First-principles data

Within GGA-PBE, cubic Co3O4 is found to have a cell volume per atom of 9.5 Å³/atom. Experiment gives Co3O4 (Fd-3m) a volume of 9.37 Å³/atom (diffraction). NiV2 [Fm-3m] was studied in RPBE, where its cell volume per atom equals 14.9 Å³/atom. Within PET-MAD-S 1.6 (machine-learned potential), monoclinic scandium indium nitride Sc2InN3 [C2/m, monoclinic] (biaxial ε∥ = +2.4%, (001) plane) is found to have a cell volume per atom of 12.1 Å³/atom. Within PET-MAD-S 1.6 (machine-learned potential), Sr2HfSnO6 [P4/mmm] is found to have a cell volume per atom of 13.7 Å³/atom. KGeAsCl2 [P-6m2] (at 1.5 GPa) was studied in LDA, where its cell volume per atom equals 25.9 Å³/atom. Within GGA-PBE, Zn2ScAl3O8 [R-3m] is found to have a cell volume per atom of 10.4 Å³/atom. HgZn5S6 [P3m1] was studied in PBE+D3, where its cell volume per atom equals 20.5 Å³/atom. Within r²SCAN, hexagonal CN2NbW2 [P-6m2, hexagonal] is found to have a cell volume per atom of 10.5 Å³/atom. Within PET-MAD-S 1.6 (machine-learned potential), tetragonal silver lithium fluoride Ag2Li3F5 [I4/mmm, tetragonal] (at a pressure of 3 GPa) (remark: doubtful: it relaxed to a cell whose proportions differ from the given one's by over 8%) is found to have a cell volume per atom of 10.3 Å³/atom. cubic intermetallic Ni2MnHg [Fm-3m, cubic] was studied in PET-OMat-S (machine-learned potential), where its cell volume per atom equals 14.0 Å³/atom. MoReS4 [P-3m1] (at 4 GPa) was studied in PBE+D3(BJ), where its cell volume per atom equals 16.0 Å³/atom. Within GGA-PBE, orthorhombic titanium vanadium oxide TiVO4 [Pmn21, orthorhombic] is found to have a cell volume per atom of 11.4 Å³/atom. Within GGA-PBE, C [Fd-3m] is found to have a cell volume per atom of 5.7 Å³/atom. When it is measured, the volume is 5.67 Å³/atom (323 K, diffraction). Within GGA-PBEsol, orthorhombic nickel silicide NiSi [Pmmn, orthorhombic] is found to have a cell volume per atom of 11.3 Å³/atom. In the lab, NiSi (Pnma) shows a volume of 12.10 Å³/atom (diffraction). orthorhombic magnesium chromium oxide MgCr2O4 [Cmc21, orthorhombic] was studied in vdW-DF-C09, where its cell volume per atom equals 9.2 Å³/atom. In the lab, MgCr2O4 (Fd-3m) shows a volume of 10.32 Å³/atom (293 K, diffraction). rhombohedral intermetallic Co3PtPd8Ni4 [R3m, rhombohedral] (at a pressure of 8 GPa) was studied in CHGNet 0.3.0 (machine-learned potential), where its cell volume per atom equals 13.1 Å³/atom.